HfNbC in Pmn2_1 by BEEF-vdW → energy of formation -0.58 eV/atom
CaAlIn5 in P4/mmm by GGA-PBEsol → energy of formation -0.16 eV/atom
RuCuAl in Fmmm by SevenNet-0 (machine-learned potential) (remark: doubtful: it relaxed to a cell whose proportions differ from the given one's by over 8%) → energy of formation -0.08 eV/atom
perovskite KTaO3, relaxed from Pm-3m by RPA@r²SCAN → energy of formation -2.88 eV/atom; vs observed: formation enthalpy = -1408 kJ/mol, or -2.919 eV/atom (perovskite, powder, calorimetry)
HfZr3SSe7 in P3m1 by DFT-LDA → energy of formation -1.40 eV/atom
AuCuSi in F-43m by r²SCAN → energy of formation 0.03 eV/atom
Mg2SeTe in R3m by HSE (remark: doubtful: it includes the strain energy of another functional's geometry) → energy of formation -1.20 eV/atom
HfZrTi2S8 in P3m1 by rVV10 → energy of formation -1.55 eV/atom